DFT results

GGA-PBE predicts that the zirconium sulfide ZrS2 [P21/c] (remark: doubtful: it includes the strain energy of another functional's geometry) has a formation energy of -1.48 eV/atom. As measured, ZrS2 (hexagonal, P-3m1) has a formation enthalpy of -577.4 kJ/mol (298 K).
GGA-PBE predicts that a neutral Ga monovacancy (VGa) (site 1 of 2) in ordered In0.2Ga0.8P [Imm2] (supercell size: 30 atoms, reference: pure elements) has a formation energy of 4.22 eV.
r²SCAN gives Ti-site vanadium (site 3 of 3) in HfTi3C2N2 [Pm] (1 of 12 replaced) a density of states within about 0.4 eV of the Fermi level of 0.317 states/eV per atom.
r2SCAN+rVV10 gives the Rh-Co-Ni compound RhCoNi3 [Imm2] a magnetic moment of 1.01 μB/atom.
PBE+D3(BJ) gives TaSnSe4 [P2/m] a lowest optical phonon at the zone centre (negative if imaginary) of 29.07 cm⁻¹.
GGA-PBEsol gives a (11-20)-oriented surface of Na3I2Br [P-6m2] (film 6.5 angstroms in thickness) a mean distance to the nearest neighbour of 2.953 Å, a distance between the film's outermost nuclei of 4.513 Å and a shortest distance between two atoms of 2.804 Å.
PBE+D3(BJ) predicts that Te-site Sb (SbTe) (site 2 of 2) in Sn2SSeTe2 [P3m1] (1 of 8 replaced) has a lattice constant a of 3.955 Å, a lattice constant c of 12.21 Å, a mean distance from the doped site to its 3 nearest neighbours of 2.693 Å and a change in volume per atom of 0.959 %.
GGA-PBEsol gives the (010) surface of CuGaSeTe [Cc] (8.2 Å film) a surface energy of 0.40 J/m2.
GGA-PBEsol predicts that the (100) surface of Si5C [Imm2] (7.1 Å film) (remark: doubtful) has a density of states within about 0.2 eV of the Fermi level of 0.145 states/eV per atom.
WC gives a (001)-oriented surface of lithium niobium oxide LiNbO3 [C2/c] (film 4.9 angstroms in thickness) (remark: doubtful: it includes the strain energy of another functional's geometry) a surface energy of 1.72 J/m2.
HSE06@PBE predicts that the (11-20) surface of wurtzite InP [P63mc] (8.4 Å film) has a calculated band gap of 2.11 eV. Experimentally, InP (P63mc) has a band gap of 1.42 eV (nanostructure, 300 K, photoluminescence).
GGA-PBEsol predicts that a neutral O monovacancy (VO) in Zr4Al2CO [P-3m1] (supercell size: 32 atoms, reference: pure elements) has a formation energy of 5.29 eV.
PBE+D3(BJ) predicts that a neutral N monovacancy (VN) in alpha-TiNI (supercell size: 24 atoms, reference: pure elements) has a formation energy of 2.34 eV.
SCC-DFTB+LJ (tight binding) gives a substitutional N atom (NC) in a sheet of C (x_N = 5.56%) (remark: doubtful: the moment doesn't fit the electron count, so bands are partly filled on this k-mesh) a calculated gap between filled and empty levels of 0.000 eV.
PET-OMAD-S (machine-learned potential) gives PbSi2Ge3 [Pmn21] an elastic Debye temperature of 272.6 K.
GGA-PBEsol predicts that the (100) surface of ZrTiO4 [I-4m2] (7.8 Å film) has a surface energy of 0.69 J/m2.
GGA-PBE gives orthorhombic NiGe [Pnma] a lattice constant a of 5.393 Å, a lattice constant b of 3.483 Å, a lattice constant c of 5.838 Å, a density of 7.954 g/cm³, a mean distance to the nearest neighbour of 2.353 Å and a shortest distance between two atoms of 2.353 Å. Experiment gives NiGe (Pnma) a = 5.381, b = 3.428, c = 5.811 Å (diffraction, on the paper's own axes).
HSE predicts that a (11-20)-oriented surface of silver chromium telluride AgCrTe2 [P-3m1] (film 6.3 angstroms in thickness) has a largest spin moment on one atom of 3.702 μB.
r²SCAN predicts that the niobium tungsten telluride NbWTe4 [P-6m2] has a density of states within about 0.4 eV of the Fermi level of 0.440 states/eV per atom.
CHGNet 0.3.0 (machine-learned potential) predicts that the (100) surface of CuVOTe [P4/nmm] (3.6 Å film) has a surface energy of 0.36 J/m2.
rev-vdW-DF2 predicts that the barium tin fluoride BaSnF4 [P4/nmm] has a volume of 17.5 Å³/atom.
DFT-LDA gives the Rh-Ni-Pb compound RhNiPb4 [I422] a volume of 20.7 Å³/atom.
SevenNet-0 (machine-learned potential) gives ScTaO4 [C2/m] a shear modulus (Hill average) of 49.52 GPa, a Young's modulus (Hill average) of 134.1 GPa, a highest zone-centre vibration of the computed cell of 832.5 cm⁻¹, a Poisson's ratio (Hill average) of 0.354, a longitudinal speed of sound in a polycrystal of 6.191 km/s and a transverse speed of sound in a polycrystal of 2.943 km/s.
GGA-PBEsol predicts that a (0001)-oriented surface of phenacite-type Ge3N4 (film 6.2 angstroms in thickness) has an ionization potential of 6.26 eV.